Computed values

ZnTiN2 (zinc titanium nitride) (space group I-42d) was studied in r2SCAN, where its absolute value of the nuclear quadrupole coupling constant of titanium equals 7.98 MHz, its highest ν_NQR(Ti) equals 1.71 MHz, its principal EFG component V_zz at the N site equals -2.45 ×10²¹ V/m², its (V_xx − V_yy)/V_zz at the N site equals 0.52, its absolute value of the nuclear quadrupole coupling constant of nitrogen equals 1.21 MHz and its highest ν_NQR(N) equals 1.07 MHz. Sr5Al9 (space group R-3m) was studied in r2SCAN, where its 3p-projected electron count per Al site in the occupied bands equals 2.6 and its aluminum 3p band centre (filled states only, Fermi level at zero) equals -2.37 eV. Within r2SCAN, Sr2Pd4AuGe3 (space group P-4m2) is found to have a Sr 4d projected DOS at the Fermi level (states/eV per Sr atom) of 0.38, a Pd 4d projected DOS at the Fermi level (states/eV per Pd atom) of 0.28, an Au 5d projected DOS at the Fermi level (states/eV per Au atom) of 0.11, a Ge 4s projected DOS at the Fermi level (states/eV per Ge atom) of 0.046 and a Ge 4p projected DOS at the Fermi level (states/eV per Ge atom) of 0.62. Ti4MoC5 (space group R-3m) was studied in r2SCAN, where its absorption cross section per unit volume of a small sphere in water from 400 to 700 nm equals 10 μm²/μm³ and its absorption cross section per unit volume of a small sphere in water from 700 to 1350 nm equals 6.7 μm²/μm³. Co2Pd2Pt3 (space group C2/m) was studied in r2SCAN, where its elastic tensor component C11 equals 323 GPa, its elastic tensor component C12 equals 186 GPa, its elastic tensor component C13 equals 146 GPa, its elastic tensor component C22 equals 279 GPa, its elastic tensor component C23 equals 195 GPa and its elastic tensor component C33 equals 300 GPa. Within r2SCAN+rVV10, Cs2ZrIBr5 (space group I4mm) is found to have an enthalpy of formation of -1.84 eV per atom. Within r2SCAN, Y2TiAlN (space group P4/mmm) is found to have a maximum ρλ over the transport axes of 45.2 ×10⁻¹⁶ Ω m² and a degree of transport spin polarisation of -21 %. V2Se3 (space group P-1) was studied in r2SCAN, where its magnetization equals 0.46 T. Within r2SCAN, ordered Ba3In0.5Al0.5 (space group I4/mmm) is found to have a 3p-projected electron count per Al site in the occupied bands of 2.9 and an aluminum 3p band centre (filled states only, Fermi level at zero) of -0.94 eV. CaRhZn (space group Imma) was studied in r2SCAN, where its absorption cross section per unit volume of a small sphere in water from 400 to 700 nm equals 21 μm²/μm³ and its absorption cross section per unit volume of a small sphere in water from 700 to 1350 nm equals 5.4 μm²/μm³. CoNi4Pt7 (space group P-1) was studied in r2SCAN, where its mean atoms-in-molecules (AIM) basin volume for Co equals 9.8 Å3, its mean atoms-in-molecules (AIM) basin volume for Ni equals 10.2 Å3 and its mean atoms-in-molecules (AIM) basin volume for Pt equals 16.1 Å3. AlGeSe3 (space group P-31m) was studied in r2SCAN+rVV10, where its E_hull equals 12 meV per atom, its cohesive energy per atom equals 3.81 eV per atom and its crystal density equals 4.76 g cm⁻³. In the lab, Si3N4 (P31c) shows an optical gap of 5.6 eV (powder, diffuse reflectance edge). Within GW (G0W0@r2SCAN), α-trisilicon tetranitride is found to have a calculated energy gap of 7.01 eV. SmPdIn (space group P-62m) was studied in r2SCAN, where its Sm 5d projected DOS at the Fermi level (states/eV per Sm atom) equals 1.17, its Pd 4d projected DOS at the Fermi level (states/eV per Pd atom) equals 0.23, its In 5s projected DOS at the Fermi level (states/eV per In atom) equals 0.041 and its In 5p projected DOS at the Fermi level (states/eV per In atom) equals 1.02. Within r2SCAN, CaZnF4 (space group I41/amd) is found to have a hydrostatic pressure coefficient of the energy gap of 12.5 meV/GPa, a calculated volume deformation potential of the band gap a_V of -0.90 eV, a calculated volume deformation potential of the minimum direct band gap of -0.94 eV and a bulk modulus of elasticity of 72.4 GPa. Within r2SCAN+rVV10, Na2SrP2S6·8H2O (space group C2/c) is found to have an effective hole mass 2° away from the [101] direction of 5.8 mₑ, an effective hole mass 5° away from the [10−1] direction of 15 mₑ and a hole eff. mass (b direction) of 17 mₑ. alpha-silver gallate (space group R-3m) was studied in r2SCAN shifted to the HSE06 gap, where its n(0) equals 2.23, its ion-clamped dielectric constant equals 4.96, its RI at 589 nm equals 2.31, its optical anisotropy Δn in the long-wavelength limit equals 0.091, its Δn(589 nm) equals 0.117 and its direct absorption onset at α = 1 μm⁻¹ equals 4.02 eV. Cs3Hg2Br5Cl2 (space group I4/mmm) was studied in r2SCAN+rVV10, where its m_e* in the ab plane equals 0.26 mₑ and its electron effective mass along [001] equals 2.7 mₑ. Within r2SCAN, RaU2O7 (space group I41/amd) is found to have a m_e* (DOS) of 23 mₑ, a conduction-band effective DOS at 300 K of 2.7e+21 cm^-3, an energy distance from the lowest conduction band to the next of 0.00 eV, a hole mass of 8.1 mₑ, a hole density-of-states effective mass of 13 mₑ and a VB effective density of states at 300 K of 1.2e+21 cm^-3. Within r2SCAN+U, MgCrP4O12 (space group C2/c) is found to have a VB effective density of states at 300 K of 7.1e+20 cm^-3 and a VB1–VB2 splitting in the spin channel of the VBM of 0.00 eV. Within r2SCAN, Nb5VRu2 (space group I4/mmm) is found to have a calculated energy gap of 0.00 eV. Within r2SCAN, Ba2ZnGa3Ge4 (space group P-4m2) is found to have an incompressibility of 57 GPa. YBi2NiO6 (space group R3) was studied in r2SCAN+U, where its unsigned on-site spin magnetic moment (Ni, w/ SOC) equals 1.74 Bohr magnetons and its unsigned on-site spin magnetic moment (O, w/ SOC) equals 0.15 Bohr magnetons. Within r2SCAN+U, MoP3O9 (molybdenum tris(metaphosphate)) (space group Cc) is found to have a m(Mo) of 1.78 Bohr magnetons.